{"formula": "Li2CoSnS4", "sg": "I-42m", "xc": "DFT (r2SCAN)", "E_form [eV/atom]": -0.93}
{"formula": "yavapaiite-type SrGeP2O8", "sg": "C2/m", "xc": "hybrid DFT (HSE06)", "mean atomic volume [Å3/atom]": 12.3, "experiment": "SrGeP2O8 (C2/c): volume 12.17 Å³/atom (293 K, diffraction)"}
{"formula": "KInS", "sg": "P2_1/m", "xc": "OFR2", "theoretical bandgap energy [eV]": 1.03}
{"formula": "Cu2ZnCl4", "sg": "I-42m", "xc": "optB88-vdW", "electron effective mass [m_e]": 0.31}
{"formula": "La4C4SO3", "sg": "Cm", "xc": "DFT (r2SCAN)", "Γ-point frequency of the computational cell's topmost phonon branch [cm^-1]": 1914}
{"formula": "AlB2P3", "sg": "P3m1", "xc": "hybrid DFT (HSE06)", "theoretical bandgap energy [eV]": 0.82}
{"formula": "Ta4Cr", "sg": "I4/m", "xc": "PET-OMat-S (machine-learned potential)", "mean atomic volume [Å3/atom]": 17.0}
{"formula": "Sc3YAl8", "sg": "P3m1", "xc": "DFT (r2SCAN)", "basal-plane ρe-ph at room temperature [uOhm cm]": 20.37, "phonon-limited resistivity along the c axis at room temperature [uOhm cm]": 18.65, "electron-phonon coupling constant λ": 0.270, "electronic mean free path ℓ at room temperature [nm]": 8.514}
{"formula": "Mg2Cd3Se2Te3", "sg": "Imm2", "case": "at 8 GPa", "xc": "DFT (r2SCAN)", "theoretical bandgap energy [eV]": 1.94}
{"formula": "MgGa", "sg": "P-6m2", "xc": "DFT (PBEsol)", "lowest zone-center optical phonon frequency (negative if imaginary) [cm^-1]": 132.4}
{"formula": "Co3NiSi8", "sg": "Pm-3m", "case": "+4.5% biaxial strain in the (110) plane", "xc": "DFT (PBEsol)", "mean atomic volume [Å3/atom]": 13.1}
{"formula": "Ta3Rh5", "sg": "Cmmm", "xc": "WC", "electronic density of states near the Fermi level (within about 0.2 eV) [states/eV per atom]": 0.807}